{"compound": "dilithium acetylide", "space_group": "Immm", "method": "HSE", "theoretical E_gap [eV]": 4.7}
{"compound": "SrGeO3", "space_group": "P-1", "experiment": "SrGeO3 (cubic perovskite, Pm-3m): band gap = 2.7 eV", "method": "HSE", "theoretical E_gap [eV]": 5.1}